Computed values

RbCuMnF₆ (rubidium copper manganese fluoride) in No. 12 | r²SCAN+U | largest atom-resolved magnetic moment 3.30 μ_B | magnetic polarization J 0.25 T | min(E_non-FM) − E_FM -21 meV per magnetic atom
Ru₂VGe (ruthenium vanadium germanide) in No. 225 | GGA-PBE | mass density 9.89 g/cm^3 | energy relative to competing phases -81 meV per atom | cohesive energy per atom 6.00 eV per atom | DOS(E_F) 0.71 per eV per atom
WMo₂BC in No. 63, ion: B, by: vacancy | the learned potential PET-MAD (on structures that it relaxed and DFT didn't) | B vacancy migration barrier from a machine-learned potential 3.79 eV | MLIP migration energy for three-dimensional vacancy-mediated B diffusion 4.91 eV
beta-CuGaO₂ | r²SCANh | calculated minimum vertical gap between the valence and conduction bands 1.20 eV | mass density 5.81 g/cm^3 | energy relative to competing phases 162 meV per atom; vs lab value: band gap = 1.47 eV (powder, diffuse reflectance absorption edge); CuGaO2 (R-3m): density = 6.034 g/cm³ (X-ray)
NaBaSb in P63/mmc | HSE | calculated band-gap energy 0.77 eV
Ra₂ZrTiO₆ (radium zirconium titanium oxide) in No. 160 | r²SCANh | volume 14.2 Å^3/atom
GdPt₄Si₂ (gadolinium platinum silicide) in No. 65 | GGA-PBE | largest atom-resolved magnetic moment 6.97 μ_B | magnetic polarization J 0.00 T | absolute spin polarisation at the Fermi level 0.0 % | min(E_non-FM) − E_FM -1 meV per magnetic atom
Lu₂Bi₂Hf₃S₁₂ (lutetium bismuth hafnium sulfide) in No. 12 | HSE | calculated minimum vertical gap between the valence and conduction bands 2.02 eV
AgAuS (silver gold sulfide) in No. 57 | r²SCAN+rVV10 | mass density 8.57 g/cm^3 | cohesive energy per atom 3.43 eV per atom; vs lab value: AgAuS (petrovskaite): density = 9.44 g/cm³ (X-ray density)
Li₃Rh₄O₈ (lithium rhodium oxide) in No. 166 | r²SCAN | magnetization M 0.07 μB per atom
Lu-Ni-Pd-In compound Lu₃Ni₂PdIn₃ in No. 189 | r²SCAN | modulus of rigidity 40 GPa | elastic modulus 107 GPa
Mo2BP in P63/mmc | r²SCAN | calculated band-gap energy 0.00 eV